At the HSE06@PBE level, HfPtS4 (P2/m) (under biaxial strain of -1.5% in the (100) plane) shows a calculated direct band gap of 1.800 eV.

According to PW91, Ga7P5As2 (R3m) (under biaxial strain of +3% in the (10-10) plane) has a calculated direct band gap of 0.389 eV.

According to rev-vdW-DF2, ScGe2SbS5 (P3m1) (+2% (0001) biaxial strain, out-of-plane dimension fixed) has a calculated direct band gap of 0.828 eV.

At the DFT-HSE06 level, HfS3 (P21/m) shows a calculated direct band gap of 1.981 eV. In the lab, HfS3 (monoclinic ZrSe3-type, P21/m) shows a smallest direct gap of 2.3 eV (nanostructure, UV-vis-NIR absorption).

According to rev-vdW-DF2, GaB2N3 (C2/m) has a calculated direct band gap of 2.448 eV.

According to MS2, LuInGa2O6 (P-3m1) (under biaxial strain of -3% in the (0001) plane) has a calculated direct band gap of 1.879 eV.

At the DFT-HSE06 level, Li2Nb4O11 (C2/m) (at p = 6 GPa) shows a calculated direct band gap of 4.077 eV.

At the HSE06@PBE level, orthorhombic GeS (+2% strain along the [010] axis, no transverse cell relaxation) shows a calculated direct band gap of 1.956 eV. Experiment gives unstrained GeS (Pnma) a smallest direct gap of 1.6 eV (single crystal, room-temperature absorption).

At the DFT-PBE level, Mo4S5SeTe2 (P3m1) (remark: doubtful: the gap is so narrow that the bands may be crossed or inverted) shows a calculated direct band gap of 0.869 eV.

At the DFT (LDA) level, InScAl2Se6 (Cm) shows a calculated direct band gap of 0.967 eV.

At the DFT-HSE06 level, a nanosheet of SnBiSbSe4 shows a calculated direct band gap of 1.047 eV.

At the HSEsol level, La3YO6 (P3m1) (under biaxial strain of +1% in the (0001) plane) shows a calculated direct band gap of 5.410 eV.

At the HSEsol level, HfZr3Se8 (P-3m1) shows a calculated direct band gap of 0.775 eV.

At the DFT-HSE06 level, α-quartz GeO2 (P3121) shows a calculated direct band gap of 5.393 eV. In the lab, it shows a band gap of 6.6 eV (hexagonal, quartz type).

According to DFT (LDA), Tl2TeCl6 (Fm-3m) has a calculated direct band gap of 2.399 eV.

According to GW (G0W0@PBE), MoSTe (P63mc) has a calculated direct band gap of 1.643 eV.

According to PBE+D3(BJ), perovskite KMgF3 (Pm-3m) has a calculated direct band gap of 7.501 eV.

At the DFT-r2SCAN level, Ga4SeS3 (P3m1) shows a calculated direct band gap of 1.888 eV.

At the DFT-PBEsol level, normal spinel MgIn2O4 shows a calculated direct band gap of 1.919 eV.

According to DFT (LDA), Sb4Se3Te3 (Pmn21) (+1% (010) biaxial strain, out-of-plane dimension fixed) has a calculated direct band gap of 0.460 eV.

According to DFT-r2SCAN, cubic CsPbBr3 (Pm-3m) (under uniaxial strain of +1.6% in the [111] direction) has a calculated direct band gap of 2.047 eV.

According to SCAN, MgCdZn2O4 (P3m1) has a calculated direct band gap of 0.321 eV.

According to PBE0@PBE, GaAlAsSb (R3m) has a calculated direct band gap of 1.446 eV.

According to HSE06@PBE, cubic AlP (under biaxial strain of +1% in the (111) plane) has a calculated direct band gap of 3.911 eV. Experiment gives unstrained AlP (F-43m) a smallest direct gap of 3.6 eV (298 K, at zone centre).